Computed values

PBE0 run on LiNbO3-type TaLiO₃ finished: mean atomic volume = 10.5 Å³/atom; vs expt.: volume = 10.56 Å³/atom (diffraction)
HSE06 run on La₄O₅Te [I4̄m2, no. 119] finished: mean atomic volume = 20.4 Å³/atom